According to BLYP, CsCl-type IrGa has an atomic volume of 15.2 A^3/atom. In the lab, IrGa (Pm-3m) shows a volume of 13.55 Å³/atom (diffraction).
According to DFT-PBE, TiVCSn (No. 156) (at 12 GPa) has an atomic volume of 15.7 A^3/atom.
According to AM05, TiSi2O6 (No. 21) has a hole effective mass (harmonic mean over directions) of 2.132 mₑ.
According to PET-OMat-S (machine-learned potential), Sn6P3I2Cl (No. 12) (at 0.5 GPa) has an atomic volume of 28.5 A^3/atom.
According to DFT-r2SCAN, Ba2TiSnO6 (No. 38) (+2% uniaxial strain along [001]) (remark: doubtful) has a hole effective mass (harmonic mean over directions) of 1.190 mₑ.
At the PBE+U level, Rb2CoAs2O7 (No. 113) shows an atomic volume of 18.3 A^3/atom.
According to DFT-PBEsol, PbTiO3 (No. 160) has an atomic volume of 12.3 A^3/atom. As measured, PbTiO3 (P4mm) has a volume of 12.68 Å³/atom (298 K, diffraction).
At the DFT-PBEsol level, LaGa2 (No. 191) (-0.5% biaxial strain in the (0001) plane) shows a theoretical band gap Eg of 0.00 eV. Measurements on unstrained LaGa2 (P6/mmm) find a band gap of 0 eV (a metal, no gap).
According to DFT-r2SCAN, an ultrathin sheet of GaSe (-0.5% uniaxial strain along a shortest lattice vector) has an E_vac − E_CBM of 3.54 eV.
At the revPBE level, SrCd2S3 (No. 65) shows a near-Fermi-level density of states (DOS, window half-width ≈ 0.2 eV) of 0.114 states/eV per atom.
At the DFT-PBEsol level, BaSrTa2O6 (No. 123) (-1.6% uniaxial strain along [100]) shows a strain energy of 3.498 meV atom⁻¹ and a uniaxial stress (+ tensile, − compressive) of -5.487 GPa.
At the DFT-PBEsol level, fcc Ti shows a near-Fermi-level density of states (DOS, window half-width ≈ 0.2 eV) of 1.658 states/eV per atom and an average Fermi velocity of 3.527 10⁵ m/s.
According to PET-MAD-S 1.6 (machine-learned potential), AuCuSnIn (No. 156) has a c44 of 33.06 GPa and a Poisson's ratio (Voigt–Reuss–Hill average) of 0.394.
According to DFT-PBEsol, Fe2RuNi2 (R-3m) has an atomic volume of 11.4 A^3/atom.
At the DFT (LDA) level, ZnSnO2 (No. 11) shows a formation enthalpy of -1.34 eV/atom.
According to DFT-PBE, Hg3Zn5Se8 (No. 6) (+2% biaxial strain in the (001) plane, other dimensions held) has a mean nearest-neighbour (NN) spacing of 2.551 Å, a shortest center-to-vertex distance in the Se coordination polyhedron of 2.488 Å and a maximum first-shell bond length around selenium of 2.721 Å.
At the DFT-PBEsol level, HoAuSn (No. 216) shows an atomic volume of 24.7 A^3/atom. When it is measured, the volume is 24.22 Å³/atom (diffraction).
At the DFT-PBEsol level, Sn5S2Te3 (No. 139) shows an atomic volume of 28.3 A^3/atom.
At the HSEsol level, cubic RbPbI3 (Pm-3m) (on the lattice of CsPbI3) shows a theoretical minimum direct band gap of 1.927 eV.
At the DFT-PBEsol level, w-BN (No. 186) (remark: without LO-TO splitting) shows a top zone-centre optical mode of 1117 1/cm. Measurements on BN (hexagonal, AA' stacking, P63/mmc) find a highest zone-centre phonon of 1366 cm⁻¹ (Raman spectroscopy).
According to DFT-PBEsol, CdHgZn2S4 (Cm) (-3% biaxial strain in the (100) plane) has a theoretical band gap Eg of 0.71 eV.
According to DFT-PBE, SnGe (P63mc) (+2.4% biaxial strain in the (11-20) plane, other dimensions held) has a theoretical band gap Eg of 0.00 eV.
At the DFT-HSE06 level, SiGe7 (No. 25) (remark: doubtful: the step to a band edge, which was taken from another method's bands, may not hold here) shows a theoretical minimum direct band gap of 1.181 eV.
According to DFT-r2SCAN, PtCo3Ge2Si2 (Pm) (at 6 GPa) has an atomic volume of 12.7 A^3/atom.
According to PET-OMat-S (machine-learned potential), MnSe2O6 (P21/c) (+3% uniaxial strain along [001]) has an atomic volume of 14.8 A^3/atom.
At the DFT-PBE level, Ba2HgZnO4 (No. 123) (-1% biaxial strain in the (001) plane) shows an a-axis length of 4.008 Å, a c-axis length of 9.475 Å, a crystallographic density Dx of 6.596 g/cc, a mean nearest-neighbour (NN) spacing of 2.188 Å, a shortest center-to-vertex distance in the Hg coordination polyhedron of 2.014 Å and a maximum first-shell bond length around mercury of 2.014 Å.
At the rev-vdW-DF2 level, NbWAl (P-6m2) shows an atomic volume of 16.7 A^3/atom.
According to LAK, In3ScN4 (P3m1) has an effective mass of electrons of 0.15 mₑ.
At the MACE-MPA-0 (machine-learned potential) level, BaAg2S2 (No. 164) (+1.5% biaxial strain in the (10-10) plane) shows an atomic volume of 25.2 A^3/atom. Experiment gives unstrained BaAg2S2 (P-3m1) a volume of 23.97 Å³/atom (diffraction).
At the DFT-r2SCAN level, Na2Te (No. 194) shows a Voigt–Reuss–Hill shear modulus of 8.18 GPa, an aggregate Young's modulus Y (VRH) of 21.85 GPa, a c11 of 40.37 GPa, a c12 of 31.99 GPa and a c13 of 11.01 GPa.
According to PET-MAD-S 1.6 (machine-learned potential), SrCa2F6 (No. 139) has a B0 of 81 GPa.
At the r2SCAN+rVV10 level, Cs2Te (P63/mmc) shows a theoretical band gap Eg of 2.25 eV. In the lab, Cs2Te (Pnma) shows a band gap of 3.3 eV.